MnV2 (I41/amd, tetragonal) was studied in GGA-PBEsol, where its N(E) within ~0.4 eV of EF equals 0.892 states/eV per atom, its degree of spin polarisation around EF equals 15.70 %, its highest Gamma-point phonon wavenumber of the calculated cell equals 477.5 cm-1 and its largest local spin magnetic moment μ_spin equals 2.171 Bohr magnetons.

Within HSE06 hybrid DFT, Pb2SeTe (P-6m2) is found to have a cell volume per atom of 39.6 Å3/atom.

Within r2SCAN meta-GGA, GaAl6N4As3 (R3m, rhombohedral) is found to have a cell volume per atom of 15.2 Å3/atom.

Within DFT-LDA, BaAu5 (F-43m, cubic) is found to have a N(E) within ~0.2 eV of EF of 0.431 states/eV per atom.

In5Al2Sb3As4 (R3m, rhombohedral) was studied in PET-OMAD-S (machine-learned potential), where its single-crystal elastic constant C44 equals 20.61 GPa, its polycrystalline Poisson's ratio ν (Hill average) equals 0.297, its empirical Vickers hardness estimate equals 3.540 GPa, its longitudinal sound velocity vl (polycrystalline) equals 3.940 km/s, its transverse wave speed cT in a polycrystalline solid equals 2.116 km/s and its Debye temperature ΘD from the average sound velocity equals 228.2 K.

ordered GaP0.5Sb0.5 (R3m, rhombohedral) (-1.2% uniaxial strain along [0001]) was studied in GGA-PBEsol, where its cell volume per atom equals 24.0 Å3/atom.

Within PET-MAD-S 1.6 (machine-learned potential), HfZrZnAg (P4mm) (remark: doubtful: it relaxed to a cell whose proportions differ from the given one's by over 8%) is found to have a bulk modulus B0 of 103 GPa.

AcCuSeO6 (P312, trigonal) was studied in r2SCAN+rVV10, where its ΔEf equals -1.64 eV atom⁻¹.

NiZrO3 (R-3, rhombohedral) (+1% biaxial strain in the (10-10) plane) was studied in GGA-PBEsol, where its lowest optical phonon frequency at Γ (imaginary shown as negative) equals 161.5 cm-1.

Within r2SCAN+D3(BJ), SrOBr (C2/m, monoclinic) (remark: without LO-TO splitting) is found to have a highest optical phonon frequency at Γ of 853 cm-1.

Within DFT-LDA, TaP (I41md, tetragonal) (+1.6% biaxial strain in the (001) plane) is found to have a lowest optical phonon frequency at Γ (imaginary shown as negative) of 142.4 cm-1.

Within HSE06 hybrid DFT, RuCo2NiSi8 (P4/mmm, tetragonal) (remark: doubtful: it includes the strain energy of another functional's geometry) is found to have a ΔEf of -0.36 eV atom⁻¹.

CaAgCuSi2 (I-4m2, tetragonal) (at 4.5 GPa) was studied in HSE06 hybrid DFT, where its N(E) within ~0.2 eV of EF equals 0.241 states/eV per atom.

Within MACE-MPA-0+D3(BJ) (machine-learned potential), Ga2Se3 (Cmc21, orthorhombic) is found to have a cell volume per atom of 23.2 Å3/atom. Experimentally, Ga2Se3 (Cc) has a volume of 24.56 Å³/atom (diffraction).

Within r2SCAN meta-GGA, Ba2AgSb (Fm-3m, cubic) is found to have a cell volume per atom of 36.1 Å3/atom.

ordered CaMnRhAs1.5P0.5 (C2, monoclinic) was studied in GGA-PBEsol (remark: doubtful: it relaxed to a cell whose proportions differ from the given one's by over 8%), where its longitudinal sound velocity vl (polycrystalline) equals 5.326 km/s, its transverse wave speed cT in a polycrystalline solid equals 3.073 km/s and its Debye temperature ΘD from the average sound velocity equals 398.9 K.

Within r2SCAN+SOC, Ti3Pt2Si (P4/mmm, tetragonal) is found to have a ΔEf of -0.83 eV atom⁻¹.

Ba2ZnO3 (Immm) was studied in DFT-LDA, where its ΔEf equals -2.55 eV atom⁻¹.

Within mTASK, Hf2TiSnC4 (P3m1, trigonal) is found to have a CBM effective mass of 0.59 mₑ.

Within r2SCAN+D3(BJ), Zr6Ta3IrRh2 (Cmmm, orthorhombic) is found to have a N(E) within ~0.4 eV of EF of 0.823 states/eV per atom and a mixing enthalpy with respect to P4/mmm Zr2TaRh and P4/mmm Zr2TaIr of -4.809 meV per atom.

Ba2ScO3Cl (P4/nmm, tetragonal) was studied in GW (G0W0 from PBEsol), where its calculated lowest direct band-gap energy E_dir equals 5.099 eV.

2H-WS2 (+1% biaxial strain in the (0001) plane) was studied in HSE06+D3(BJ), where its calculated lowest direct band-gap energy E_dir equals 2.096 eV. Experimentally, unstrained WS2 (P63/mmc) has a smallest direct gap of 1.97 eV (spectroscopic ellipsometry).

Within r2SCAN meta-GGA, IrAsTe (Pca21, orthorhombic) is found to have a ΔEf of -0.50 eV atom⁻¹.

Ca2As2O7 (C2/m, monoclinic) (on the lattice of Ca2Ta2O7) was studied in HSE06 hybrid DFT, where its calculated lowest direct band-gap energy E_dir equals 4.964 eV.

BaBi2O6 (P-31m, trigonal) was studied in HLE17, where its CBM effective mass equals 0.63 mₑ.

Within BLYP, MgSnP2 (I-42d) (+3.6% uniaxial strain along [110]) is found to have a calculated energy gap of 1.15 eV.

CsCl2 (I4/mmm, tetragonal) was studied in GGA-PBEsol, where its ε(0) equals 9.2.

BaAg2SiS2Te2 (C2, monoclinic) (+0.8% biaxial strain in the (001) plane) was studied in r2SCAN meta-GGA, where its strain energy Es equals 0.451 meV per atom and its mean biaxial stress (tension positive) equals 0.326 GPa.

Within DFT-LDA, Ti2Ru3Ga (P4/mmm) is found to have a ΔEf of -0.69 eV atom⁻¹.

scheelite-type LuVO4 (I41/a) (+0.5% biaxial strain in the (110) plane) was studied in PET-MAD-S 1.6 (machine-learned potential), where its strain energy Es equals 0.420 meV per atom and its mean biaxial stress (tension positive) equals 1.175 GPa.

Within PET-OMat-S (machine-learned potential), HgCd3ZnTe5 (R3m) is found to have a cell volume per atom of 35.1 Å3/atom.

BiSb3S4Te2 (Cm, monoclinic) was studied in PET-OMat-S+D3(BJ) (machine-learned potential), where its cell volume per atom equals 26.8 Å3/atom.